- BaCuSeF in Cmme: DFT-HSE06 theoretical band gap 2.87 eV; vs measured: BaCuSeF (P4/nmm): band gap 3.0 eV (298 K, bulk, undoped)
- Au3Zn in I4/mmm, no. 139: DFT-r2SCAN ΔE_f -0.13 eV/atom
- LaRhGe3 in I4mm: DFT-r2SCAN crystal density 7.69 g cm⁻³, decomposition energy (negative if stable) -54 meV per atom, cohesion energy 5.00 eV/atom, D(E_F) 0.31 per eV per atom
- N2O2S2Se in C2/c, no. 15: r2SCAN+D4 net spin moment 0.00 μB/atom
- Ca2O6ReTc in P-1, no. 2: DFT-r2SCAN crystal density 6.57 g cm⁻³, cohesion energy 5.88 eV/atom
- Be3CuMnTi in P63mc, no. 186: DFT-r2SCAN ΔE_f -0.23 eV/atom
- Cl2HSc in P63/mmc, no. 194: r2SCAN+rVV10 net spin moment 0.00 μB/atom
- BBeTi4 in P4/nbm, no. 125: DFT-r2SCAN crystal density 4.32 g cm⁻³, cohesion energy 5.01 eV/atom, D(E_F) 0.882 per eV per atom
- Nb9Se in P4/mmm, no. 123: r2SCAN+rVV10 net spin moment 0.00 μB/atom
- cubic cesium manganese fluoride in Pm-3m, no. 221: spin-polarised G0W0@HSE06 (with PBE+U's spin-orbit coupling added) conduction band edge spin splitting (HSE06+G0W0 with SOC) 0.00 eV, QP band gap E_g (G0W0/HSE06, with SOC) 8.30 eV, energy of the lowest unoccupied d state above the CBM (G0W0 on HSE06, with SOC) 1.99 eV
- manganese(III) fluoride in C2/c, no. 15, element: Mn: PBEsol+U+V (U and V by linear response) largest atomic magnetic moment from PBEsol+U+V 3.28 Bohr magnetons
- Mg5NiMnO8 in Immm: r2SCAN+rVV10 highest magnetic moment on any atom 2.54 Bohr magnetons, magnetization 0.00 T, E(lowest non-FM order) − E(FM) -13 meV per magnetic atom
- EuIr3P in I4mm, no. 107: DFT-r2SCAN crystal density 14.90 g cm⁻³, decomposition energy (negative if stable) 40 meV per atom, cohesion energy 6.08 eV/atom, D(E_F) 0.78 per eV per atom
- BCe2Rh6 in Fm-3m, no. 225, no spin: DFT-r2SCAN crystal density 10.87 g cm⁻³, cohesion energy 6.00 eV/atom, D(E_F) 0.92 per eV per atom
- KSmSn in P4/nmm, no. 129: DFT-r2SCAN ΔE_f -0.48 eV/atom
- Cl6OsRb in P4/nmm, no. 129: r2SCAN+rVV10 crystal density 3.54 g cm⁻³, decomposition energy (negative if stable) 26 meV per atom, cohesion energy 3.31 eV/atom
- Ba2CsNpO6 in Pc, no. 7, no spin: DFT-r2SCAN crystal density 6.49 g cm⁻³, cohesion energy 5.45 eV/atom
- Ga2U in P6/mmm, no. 191: DFT-PBE net spin moment 0.00 μB/atom; vs measured: saturation moment per atom 0.903 μB (AlB2 type, magnetization)
- CuGa2Pt5 in I4/mmm, no. 139, no spin: DFT-r2SCAN ΔE_f -0.48 eV/atom
- BaBr6 in I4/mcm, no. 140: DFT-r2SCAN crystal density 3.86 g cm⁻³, cohesion energy 2.48 eV/atom
- chromium nitride in P63mc, no. 186: DFT-PBE mean atomic volume 8.2 Å³ per atom; vs measured: CrN (Fm-3m): volume 8.92 Å³/atom (diffraction)
- Nb2NiB2H in P4/mbm: DFT-r2SCAN shear modulus G 129 GPa, modulus of elasticity in tension 332 GPa
- Cu2F12Sr5 in P4/mmm, no. 123: r2SCAN+rVV10 crystal density 4.43 g cm⁻³, decomposition energy (negative if stable) 53 meV per atom, cohesion energy 5.13 eV/atom
- BiFeKLaO6 in P21, no. 4: r2SCAN+U highest magnetic moment on any atom 3.89 Bohr magnetons, magnetization 0.00 T, E(lowest non-FM order) − E(FM) -87 meV per magnetic atom